Calculated properties

[optB88-vdW] trigonal Mn2Sb2O5 (P-3m1, No. 164), at 1.5 GPa: computed band gap = 0.00 eV
[r2SCAN+rVV10] 6R-tantalum disulphide, relaxed from R3m polymorph 2: density of states within about 0.2 eV of the Fermi energy = 0.518 states/eV per atom
[r2SCAN+D3(BJ)] tetragonal ordered Hf0.25Zr0.75O2 (P-4m2, No. 115): volume per atom = 11.1 Å3/atom
[r2SCAN+rVV10] monoclinic ordered GeS0.25Te0.75 (Pm, No. 6), ε_biax = +4.5% in the (010) plane: lattice parameter a = 4.504 Å, unit cell dimension b = 4.007 Å, c = 12.44 Å, crystallographic density Dx = 5.243 g cm⁻³, average nearest-neighbour interatomic distance = 2.651 Å, shortest bond length from S to its first coordination sphere = 2.414 Å
[PBE] orthorhombic InGaNSb (P222_1, No. 17): density of states within about 0.2 eV of the Fermi energy = 0.381 states/eV per atom
[r2SCAN] monoclinic In2GaAlN4 (Cm, No. 8): volume per atom = 13.1 Å3/atom
[SCAN] RbPbI2Br (Pmmm), at 4 GPa: harmonic average of the effective mass of holes over crystal directions = 0.249 m0
[PBE] cubic AgAl5Se8 (F-43m, No. 216), ε_biax = -4.5% in the (001) plane: computed smallest direct gap = 1.068 eV
[PBEsol] selenospinel CuRh2Se4, ε_biax = -0.8% in the (001) plane: density of states within about 0.4 eV of the Fermi energy = 0.437 states/eV per atom, strain energy = 1.078 meV atom⁻¹, direction-averaged in-plane stress σip (positive for tension) = -1.113 GPa
[SCAN] cubic NaLi2Sb (Fm-3m, No. 225): volume per atom = 19.7 Å3/atom
[HSE06] Mg2SnGeO6 (R3): computed smallest direct gap = 4.758 eV
[PET-OMat-S (machine-learned potential)] hexagonal NiAgIn (P6_3/mmc, No. 194) (remark: without LO-TO splitting): highest Γ-point phonon frequency = 197 cm⁻¹
[LDA] TaMoCo4Ni2 (Amm2), +0.8% biaxial strain in the (010) plane: density of states within about 0.2 eV of the Fermi energy = 0.887 states/eV per atom, spin polarization near EF = -21.48 %, maximum local spin moment = 0.152 μ_B, strain energy = 2.262 meV atom⁻¹, direction-averaged in-plane stress σip (positive for tension) = 4.140 GPa
[PBEsol] monoclinic ZrSn2N4 (Pm, No. 6): mean bond length between the Zr site and its 4 nearest neighbours = 2.067 Å
[PET-OMAD-S (machine-learned potential)] rhombohedral Y2In2AlN5 (R-3m, No. 166), ε_biax = +3% in the (0001) plane: strain energy = 24.25 meV atom⁻¹, direction-averaged in-plane stress σip (positive for tension) = 9.999 GPa
[LAK] hexagonal Ti3CrMo2N6 (P-6, No. 174): net magnetization = 0.08 μB/atom
[PBE] MnS (P63/mmc), -2.4% uniaxial strain along [0001]: lattice parameter a = 3.564 Å, c = 5.788 Å, crystallographic density Dx = 4.538 g cm⁻³, average nearest-neighbour interatomic distance = 2.516 Å, shortest bond length from Mn to its first coordination sphere = 2.516 Å, maximum first-shell Mn–neighbour separation r_max = 2.516 Å; vs experimental value: unstrained MnS (Fm-3m): density 4 g/cm³ (green form)
[LAK] Pb2SnTiO6 (Pmm2) (remark: doubtful: it includes the strain energy of another functional's geometry): E_f = -2.20 eV atom⁻¹
[rigid-ion Morse (force field)] rhombohedral ordered Mg0.2Zn0.8O (R3m, No. 160), ε_biax = +4.5% in the (0001) plane: volume per atom = 12.3 Å3/atom
[PBE] SnGe3HfSiN8 (Pm): volume per atom = 13.7 Å3/atom
[SevenNet-0 (machine-learned potential)] orthorhombic MnFePtNi5 (Pmmm, No. 47): GH = 59.28 GPa, E_VRH = 158.3 GPa
[PBEsol] monoclinic AlB3N3P (Cm, No. 8), ε_biax = +2% in the (001) plane (remark: doubtful): harmonic average of the effective mass of holes over crystal directions = 0.412 m0
[PET-OMat-S (machine-learned potential)] PtNiGe2 (Pmc21), -1.6% biaxial strain in the (001) plane: strain energy = 3.118 meV atom⁻¹, direction-averaged in-plane stress σip (positive for tension) = -2.059 GPa
[PBE] Al2AsP (P21/m): computed band gap = 0.42 eV
[PBE] hexagonal molybdenum monophosphide, ε_biax = -2.4% in the (0001) plane: density of states within about 0.2 eV of the Fermi energy = 0.363 states/eV per atom, mean carrier speed at the Fermi energy = 6.585 10⁵ m/s, strain energy = 20.71 meV atom⁻¹, direction-averaged in-plane stress σip (positive for tension) = -9.560 GPa
[PBEsol] tetragonal Sr2SnTiO6 (I4/m, No. 87): E_f = -2.80 eV atom⁻¹
[LDA] tetragonal manganous oxide (I-4m2, No. 119), ε_biax = +0.75% in the (001) plane: lattice parameter a = 3.295 Å, c = 4.175 Å, crystallographic density Dx = 5.199 g cm⁻³, average nearest-neighbour interatomic distance = 1.950 Å, shortest bond length from O to its first coordination sphere = 1.950 Å, maximum first-shell O–neighbour separation r_max = 1.950 Å; vs experimental value: unstrained MnO (manganosite, Fm-3m): density 5.36 g/cm³ (specific gravity of mineral)
[AM05] monoclinic Ga3AlSbAs3 (Cm, No. 8): harmonic average of the effective mass of holes over crystal directions = 0.076 m0
[HSE06@PBE] CdI2-type silicon(IV) sulfide: computed band gap = 2.17 eV
[LDA] orthorhombic InGaPSb (Pmm2, No. 25): ΘD (elastic) = 274.1 K
[PET-OMat-S (machine-learned potential)] monoclinic Cs4PdNiSb4 (C2/m, No. 12): bulk elastic modulus = 14 GPa
[PBEsol] hexagonal barium cobaltate, ε_biax = +2% in the (0001) plane: density of states within about 0.2 eV of the Fermi energy = 0.467 states/eV per atom, spin polarization near EF = -96.86 %, maximum local spin moment = 0.795 μ_B, strain energy = 6.408 meV atom⁻¹, direction-averaged in-plane stress σip (positive for tension) = 4.111 GPa; vs experimental value: unstrained BaCoO3 (hexagonal, chains of face-sharing CoO6 octahedra, P63/mmc): ordered moment 0.53 μB (for Co, neutron powder diffraction)